Simulation summary

Si-site Sn (Sn_Si) in quartz (silica) (P3₂21, No. 154) was studied in r2SCAN with HSE06 band edges, where its (+1/0) thermodynamic transition level above the valence band edge equals 0.89 eV and its donor ionization energy (+1/0) equals 6.88 eV.
Within r²SCAN, Bi2CuIrO6 (P21/c) is found to have an Ir spin moment magnitude (with SOC) of 0.21 μB and a net spin moment μS from a spin-orbit calculation of 0.05 μB per formula unit.
Within r²SCAN, ScAuSi (Pnma) is found to have an absolute value of the nuclear quadrupole coupling constant of gold of 176 MHz and a highest zero-field quadrupole resonance frequency of the Au nuclei of 92.2 MHz.
GaFeCrV (F4̄3m, No. 216) was studied in r²SCAN, where its total magnetic moment per atom equals 0.92 μB per atom.
Within r²SCAN, the 197Au Mössbauer resonance in AuFeTi₂ (P4/mmm, No. 123) is found to have an Au Mössbauer ΔEQ of -1.67 mm/s, an electric field gradient Vzz at Au of -15.7 ×10²¹ V/m² and a quadrupole asymmetry parameter for gold of 0.00.
Within r²SCAN, CrNi2Ir (Pmm2) is found to have an electric field gradient Vzz at Ir of 8.77 ×10²¹ V/m² and a quadrupole asymmetry parameter for iridium of 0.89.
The 197Au Mössbauer spectrum of TaCoAu (I4mm) was studied in r²SCAN, where its Au Mössbauer ΔEQ equals -1.31 mm/s, its electric field gradient Vzz at Au equals -12.3 ×10²¹ V/m² and its quadrupole asymmetry parameter for gold equals 0.09.
diamond (100) contacted by Fe₃Si was studied in r²SCAN, where its interfacial energy per unit area (γ_int) equals 4.63 J m-2.
Cu2MgIn2S5 (Cm) was studied in GW (G0W0 from r2SCAN), where its calculated smallest direct gap equals 1.23 eV, its calculated band gap in the presence of spin-orbit coupling equals 1.23 eV and its calculated spin-orbit-corrected direct band-gap energy equals 1.23 eV.
Ca-site Gd (Gd_Ca) in grossite calcium dialuminate (growth conditions giving the lowest defect formation energy) was studied in r2SCAN with HSE06 band edges, where its defect formation enthalpy with the Fermi energy at midgap equals -0.93 eV.
ZrPtZn3 (P21/m) was studied in r²SCAN, where its electric field gradient Vzz at Pt equals -5.10 ×10²¹ V/m² and its quadrupole asymmetry parameter for platinum equals 0.68.
lanthanum oxyiodide (LaOI) (P4/nmm, No. 129) was studied in GW (G0W0 from r2SCAN), where its calculated Eg equals 5.56 eV. As measured, it has a band gap of 4.82 eV (powder, diffuse reflectance).